Calculated properties

Task: estimate the r2SCANh result for orthorhombic ZnAlSbTe (Pmn21, #31).
Answer: average volume per atom 28.9 Å³ per atom

Task: estimate the r2SCAN+rVV10 result for trigonal KNaSO4 (P3m1, #156).
Answer: average volume per atom 13.5 Å³ per atom
When it is measured, the volume is 13.96 Å³/atom (diffraction).

Task: estimate the DFT-HSE06 result for LiIn5S8 (F-43m).
Answer: average volume per atom 22.5 Å³ per atom

Task: estimate the r2SCAN+rVV10 result for monoclinic In4(P2S6)3 (P21/c, #14).
Answer: average volume per atom 22.5 Å³ per atom
As measured, In4(P2S6)3 (P21/c) has a volume of 22.39 Å³/atom (diffraction).

Q: What does DFT-r2SCAN give for monoclinic PdSe2 (C2/c, #15)?
A: The average volume per atom is 21.0 Å³ per atom.
Experiment gives PdSe2 (Pbca) a volume of 21.20 Å³/atom (diffraction).

Q: What does DFT-r2SCAN give for monoclinic Zr4GeSi3 (P21/m, #11)?
A: The average volume per atom is 17.9 Å³ per atom.

Task: estimate the DFT-r2SCAN result for orthorhombic MgGaON (Pca21, #29).
Answer: average volume per atom 11.7 Å³ per atom

Q: What does r2SCAN+rVV10 give for tetragonal Y4Bi3Te (I4/mmm, #139)?
A: The average volume per atom is 30.7 Å³ per atom.

Task: estimate the r2SCANh result for tetragonal ZnInGaTe4 (I-4, #82).
Answer: average volume per atom 32.3 Å³ per atom

Task: estimate the r2SCAN+rVV10 result for monoclinic PdAg2 (C2/m, #12).
Answer: average volume per atom 16.1 Å³ per atom

Task: estimate the r2SCAN+D4 result for rhombohedral Sb4TeS2 (R-3m, #166).
Answer: average volume per atom 28.3 Å³ per atom

Q: What does DFT-r2SCAN give for hexagonal TbRh3Be2 (P6/mmm, #191)?
A: The average volume per atom is 14.0 Å³ per atom.